CdMnSe2 [I-42d]
functional: SevenNet-0 (machine-learned potential)
V/N: 28 Å³/atom

CoRu3Si8 [Pm-3m]
functional: PET-OMat-S (machine-learned potential)
V/N: 15 Å³/atom

YNbO4 [Cmmm], pressurized to 12 GPa
functional: r2SCAN
V/N: 13 Å³/atom
lab value: YNbO4 (C2/c) at ambient pressure: volume 12.36 Å³/atom (diffraction)

BaSr2Ti3O9 [P4/mmm]
functional: rigid-ion Morse (force field)
V/N: 12 Å³/atom